With B1WC, we obtain for Ga8Sb5As3 (I-4m2) a calculated band gap of 0.46 eV.
Calculations on TiGeN<sub>2</sub>O (Cc, no. 9) with OFR2 yield a calculated band gap of 2.70 eV.
Calculations on Pd<sub>3</sub>Mo (R-3m, no. 166) ([1-100], [11-20] shear strain component = +4.5%) with AM05 yield a calculated band gap of 0.00 eV.
With DFT (PBEsol), we obtain for WBi<sub>6</sub>O<sub>12</sub> (R-3, no. 148) a calculated band gap of 2.19 eV.
Calculations on InKMg<sub>2</sub>S<sub>4</sub> (I-42m, no. 121) (lattice parameters set to Mg<sub>2</sub>AgInS<sub>4</sub> values) with HISS yield a calculated band gap of 4.34 eV.
Calculations on VMo<sub>2</sub>C (P6<sub>3</sub>/mmc, no. 194) (lattice parameters set to Ti<sub>2</sub>VC values) with hybrid DFT (HSE06) yield a calculated band gap of 0.00 eV.
Calculations on GaCu<sub>2</sub>BS<sub>4</sub> (I-4, no. 82) with LC-ωPBE yield a calculated band gap of 7.80 eV.
With HISS, we obtain for Sr<sub>4</sub>Se<sub>2</sub>BrCl<sub>3</sub> (Cm, no. 8) a calculated band gap of 4.86 eV.
As measured, unstrained MgSiP2 (chalcopyrite, I-42d) has a band gap of 2.03 eV. Calculations on chalcopyrite magnesium silicon phosphide (I-42d, no. 122) (+2% [110] uniaxial strain) with DFT (LDA) yield a calculated band gap of 1.12 eV.
With hybrid DFT (HSE06), we obtain for CrWO<sub>4</sub> (Immm, no. 71) (remark: doubtful: the cells may differ in a second way, such as a distortion that only some of them made, so their differences needn't come from the stated change) a calculated band gap of 1.91 eV.
With hybrid DFT (HSE06), we obtain for In<sub>5</sub>N<sub>2</sub>As<sub>3</sub> (I-4m2, no. 119) a calculated band gap of 0.00 eV.
Calculations on Al<sub>3</sub>BSb<sub>2</sub>As<sub>2</sub> (Amm2, no. 38) with mBJ (remark: doubtful: the gap is so narrow that the bands may be crossed or inverted) yield a calculated band gap of 0.10 eV.
With LDA (VWN), we obtain for Ga<sub>2</sub>Ag<sub>2</sub>MgSr (P-3m1, no. 164) a calculated band gap of 0.00 eV.
Calculations on Al<sub>3</sub>GaInN<sub>5</sub> (R3m, no. 160) with HISS yield a calculated band gap of 2.99 eV.
Measurements on Al2GaN3 (alloy, P63mc) find a band gap of 4.87 eV (film, optical transmittance and reflectance). With DFT (LDA), we obtain for Al<sub>2</sub>GaN<sub>3</sub> (I-4m2, no. 119) (P = 3 GPa) a calculated band gap of 3.23 eV.
With r²SCAN+D3(BJ)+SOC, we obtain for ThCdRb<sub>2</sub>Se<sub>4</sub> (P2/m, no. 10) a calculated band gap of 2.00 eV.